First-principles data

Calculations on an atomically thin sheet of monoclinic WO2Cl2 in No. 9 (layer count 3) with r2SCAN yield an electron effective mass m* of 0.52 m0.

Calculations on SnPt3S8 in P-3m1 with LDA yield an electron effective mass m* of 0.41 m0.

Calculations on orthorhombic Li6Be3SiGe2 in No. 44 with r2SCAN (remark: doubtful) yield an electron effective mass m* of 0.41 m0.

Calculations on hexagonal RbLuO2 in No. 194 with r2SCAN (remark: doubtful: two programs disagree under PBEsol) yield an electron effective mass m* of 0.58 m0.

With rVV10, we obtain for an atomically thin sheet of monoclinic Sn3Pt2S10 in No. 12 (layer count 2) (remark: doubtful) an electron effective mass m* of 0.51 m0.

With vdW-DF2, we obtain for Bi2O2Se in C2/c an electron effective mass m* of 0.35 m0. Experiment gives Bi2O2Se (I4/mmm) an electron mass of 0.37 m_e (along c).

With r2SCAN, we obtain for monoclinic Zn6TeSe5 in No. 5 an electron effective mass m* of 0.10 m0.

Calculations on triclinic SrAgAuSiTe3Se in No. 1 with r2SCAN (remark: doubtful: two programs disagree under PBEsol) yield an electron effective mass m* of 0.42 m0.

Calculations on orthorhombic MnAlSi in No. 62 with PBEsol (remark: doubtful) yield an electron effective mass m* of 1.24 m0.

With PBEsol, we obtain for triclinic PbBiPO5 in No. 2 an electron effective mass m* of 0.66 m0.

With HSE06+D3(BJ), we obtain for monoclinic Sn5S8Se2 in No. 12 (remark: doubtful: the k-points may have missed a band edge, or a crossing of bands) an electron effective mass m* of 0.41 m0.

With N12, we obtain for an atomically thin sheet of monoclinic PbCdBr2I2 in No. 12 (layer count 3) an electron effective mass m* of 0.38 m0.

With HSE06, we obtain for orthorhombic MgZnSe2 in No. 31 an electron effective mass m* of 0.17 m0.

With HSE06, we obtain for scheelite-type ScVO4 (remark: doubtful) an electron effective mass m* of 3.25 m0.

Calculations on trigonal CaBiSbO6 in No. 149 with HSE06 yield an electron effective mass m* of 0.43 m0.

With r2SCAN, we obtain for tetragonal Hg2Zn3S4Se in No. 119 an electron effective mass m* of 0.12 m0.

Calculations on Sr3As2P in P-62m with BEEF-vdW (remark: doubtful: the gap is so narrow that the bands may be inverted) yield an electron effective mass m* of 0.21 m0.

With SOGGA, we obtain for tetragonal Zr2SiGeO8 in No. 119 (remark: doubtful) an electron effective mass m* of 1.46 m0.

Calculations on monoclinic Rb2H2Te in No. 15 with r2SCAN+D3(BJ)-ATM+SOC yield an electron effective mass m* of 1.06 m0.

Calculations on monoclinic Sn3Cd2S5 in No. 12 with MS-PBEl (remark: doubtful: the gap is so narrow that the bands may be inverted) yield an electron effective mass m* of 0.26 m0.

Calculations on monoclinic BiSbSSeTe in No. 6 with r2SCAN+D3(BJ) yield an electron effective mass m* of 0.15 m0.

Calculations on monoclinic BiRhBr6 in No. 5 with TM yield an electron effective mass m* of 1.56 m0.

Calculations on a sheet of rhombohedral Bi2Te3 in R-3m (3 layers) with LDA yield an electron effective mass m* of 0.08 m0.

With r2SCAN+D3(BJ), we obtain for monoclinic HfS3 in No. 11 an electron effective mass m* of 0.65 m0.

With PBEsol, we obtain for monoclinic KCaBrI2 in No. 11 an electron effective mass m* of 0.75 m0.

Calculations on Al5P2As2Sb in Cm with PBEsol (remark: doubtful) yield an electron effective mass m* of 0.32 m0.

Calculations on an atomically thin sheet of rhombohedral MoSSe in No. 160 (layer count 4) with rVV10 (remark: doubtful) yield an electron effective mass m* of 0.77 m0.

Calculations on triclinic Cd3HgMg2O6 in No. 1 with MS0 yield an electron effective mass m* of 0.19 m0.

Calculations on monoclinic KIrTeSe in No. 12 with LAK (remark: doubtful) yield an electron effective mass m* of 0.33 m0.

Calculations on an atomically thin sheet of monoclinic SnTeS4 in No. 12 (1L) with r2SCAN+D3(BJ)-ATM+SOC yield an electron effective mass m* of 0.42 m0.

With HISS, we obtain for monoclinic AgBS2 in No. 4 an electron effective mass m* of 1.51 m0.

Calculations on an atomically thin sheet of monoclinic NaTaOCl4 in No. 12 (1L) with optB88-vdW yield an electron effective mass m* of 1.08 m0.